According to PET-OMat-S (machine-learned potential), a (001)-oriented surface of monoclinic molybdenum chromium silicide MoCrSi2 [No. 4] (14.1 Å thin film) has a surface formation energy of 2.13 J/m^2.
According to r²SCAN, the (010) surface of Ga2AsP [Cm] (11.7 Å film) has an ionisation energy of 5.42 eV.
At the DFT-LDA level, a nanosheet of monoclinic tungsten molybdenum oxide WMoO6 [No. 6] (layer count 1) (remark: doubtful) shows an ionisation energy of 8.48 eV.
At the MACE-MPA-0 (machine-learned potential) level, CuPt-type InGaP2 shows a formation energy from the elements of -0.17 eV/atom.
At the r2SCAN+D3(BJ) level, a (100)-oriented surface of monoclinic indium oxide In2O3 [No. 12] (17.4 Å thin film) shows a calculated direct band gap of 1.280 eV. As measured, bulk In2O3 (Ia-3) has a band gap of 2.7 eV.
At the DFT-LDA level, rock-salt LaSe [No. 225] shows an a of 5.981 Å, a density of 6.762 g/cc, a mean distance to the closest neighbouring atom of 2.991 Å and an avg. distance from La to its 6 NNs of 2.991 Å. In experiments on it, a = 6.067 Å (NaCl type (B1), powder, synchrotron x-ray diffraction).
At the rev-vdW-DF2 level, a nanosheet of hexagonal BAs [No. 194] (2-layer slab) shows an electron affinity of 4.87 eV.
At the PBE+D3(BJ) level, a nanosheet of monoclinic InSe (4-layer slab) shows an electron affinity of 4.18 eV. Experiment gives InSe (layered, R3m) an electron affinity of 4.45 eV (few layers).
According to PW91, Lu substituting for Ba in KBa2AsBr2 [Amm2] (1 in 8) (remark: doubtful: the moment doesn't fit the electron count, so bands are partly filled on this k-mesh) has a calculated max. energy gap near E_F of 1.149 eV and a calculated occupied-unoccupied gap of 0.000 eV.
According to GGA-PBEsol, O substituting for P in CeP [Fm-3m] (1 in 16) has a total magnetization of the cell of 6.021 μB and a largest atomic spin magnetic moment of 0.439 μB.
According to r²SCAN, triclinic intermetallic Zn2Cd3In3 [No. 1] has a density of states N(E) averaged over approximately E_F ± 0.4 eV of 0.318 states/eV per atom.
According to PBE+D3(BJ), MgCd3Zn2O6 [P3m1] (remark: doubtful: it includes the strain energy of another functional's geometry) has an E_mix (ref. Mg2ZnO3 and Cd2ZnO3, both P-3m1) of 19.31 meV per atom.
At the GGA-PBEsol level, cubic magnesium cadmium indium oxide MgCdIn4O8 [No. 216] shows a static dielectric constant ε_0 of 10.1.
At the GGA-PBE level, Ta substituting for Ti in TiSi [Cmmm] (1 in 16) shows an energy of substitution of 0.61 eV.
At the GGA-PBEsol level, the neutral nitrogen vacancy (next to 4 Ga) in tetragonal indium gallium nitride InGa4N5 [No. 82] (30-atom simulation cell, with respect to the elemental phases) shows a formation energy of 3.71 eV.
At the GGA-PBEsol level, a (001)-oriented surface of orthorhombic intermetallic Zn2Al3 [No. 71] (7.1 Å thin film) shows a WF of 4.09 eV.